DFT results

Rh₂Zn₂InScO₈ in C2/m
functional: GGA-PBEsol
volume: 11.4 A^3/atom

ordered MgS₀.₅Se₀.₂₅Te₀.₂₅ in P4mm
functional: PET-MAD-S 1.6 (machine-learned potential)
volume: 20.9 A^3/atom

AlB₂N₃ in Imm2, at 20 GPa
functional: SG4
volume: 6.8 A^3/atom

beta-PtO2 in Pnnm, -4.5% uniaxial strain along [001]
functional: SG4
volume: 10.5 A^3/atom

intermetallic SrHg₂In₂ in I4/mmm
functional: r2SCAN+rVV10
volume: 26.6 A^3/atom

intermetallic MgAu₄Sn in F-43m
functional: N12
volume: 19.6 A^3/atom

ordered MgS₀.₂₅Se₀.₅Te₀.₂₅ in P-4m2, +0.8% uniaxial strain along [110]
functional: PET-OMat-S (machine-learned potential)
volume: 27.7 A^3/atom

AlB in R3m
functional: GGA-PBEsol
volume: 11.1 A^3/atom

Rb2MoF4Br2 in I4/mmm
functional: LDA
volume: 20.5 A^3/atom

CdSc2O4 in Fd-3m
functional: MACE-MPA-0+D3(BJ) (machine-learned potential)
volume: 13.0 A^3/atom

In₅N₂P₂As in R3m
functional: GGA-PBEsol
volume: 21.6 A^3/atom

ordered Ba₀.₅Sr₀.₅Au₂AgZn₂ in C2/m
functional: HISS
volume: 21.8 A^3/atom

Y3PtZn3Si2 in P-62m
functional: r²SCAN
volume: 19.2 A^3/atom

cesium bismuth sulfide (CsBiS₂) in R3m
functional: GGA-PBEsol
volume: 29.7 A^3/atom

vanadium niobium boride (V₄NbB₄) in I4/m
functional: r2SCAN+SOC
volume: 11.1 A^3/atom

Ga₄PBiSb₂ in R3m
functional: GGA-PBEsol
volume: 27.1 A^3/atom

hafnium selenide (HfSe) in P6₃/mmc
functional: HSE
volume: 19.1 A^3/atom

intermetallic MnNi₄ in I4/m
functional: GGA-PBEsol
volume: 10.8 A^3/atom

γ-CuTi-type AgTi
functional: HSE
volume: 17.3 A^3/atom
observed: AgTi (P4/mmm): volume 17.17 Å³/atom (diffraction)

intermetallic SrNiAuCd in R3m
functional: SevenNet-l3i5 (machine-learned potential)
volume: 23.9 A^3/atom

hafnium palladium hydride (Hf₂PdH₂) in I4/mmm
functional: OFR2
volume: 12.2 A^3/atom

ordered BBr₀.₅I₂.₅ in Pm, at 8 GPa
functional: HSE06+D3
volume: 26.3 A^3/atom

ordered Cu₂ZrSe₁.₅S₁.₅ in Cm
functional: PBEsol0+SOC
volume: 19.5 A^3/atom

In₆As₅N in P31m, +0.5% biaxial strain in the (10-10) plane
functional: r2SCAN+D4
volume: 25.7 A^3/atom

scheelite-type YVO4 in I41/a
functional: rev-vdW-DF2
volume: 11.9 A^3/atom
observed: YVO4 (I41/amd): volume 13.28 Å³/atom (diffraction)

RuNi2Cu in P-6m2, -0.5% biaxial strain in the (11-20) plane
functional: r2SCAN+rVV10
volume: 11.5 A^3/atom

Ga3AlPAs3 in Pmm2, -0.75% uniaxial strain along [010]
functional: r²SCAN
volume: 22.1 A^3/atom

NaCsSeF₆ in P312, -1% biaxial strain in the (0001) plane
functional: LDA
volume: 18.7 A^3/atom

potassium scandium sulfide (KScS₂) in P-3m1
functional: rev-vdW-DF2
volume: 23.0 A^3/atom
observed: KScS2 (R-3m): volume 22.76 Å³/atom (292 K, diffraction)

K2Rb2SeTe in R3m
functional: r2SCAN+D3(BJ)
volume: 43.7 A^3/atom

ordered Cd₀.₈Hg₀.₂S₀.₂Se₀.₈ in R3m, -0.8% biaxial strain in the (0001) plane
functional: LDA
volume: 26.2 A^3/atom

intermetallic BaMgAu₂Ga in I-4m2
functional: r2SCAN+D3(BJ)-ATM+SOC
volume: 23.4 A^3/atom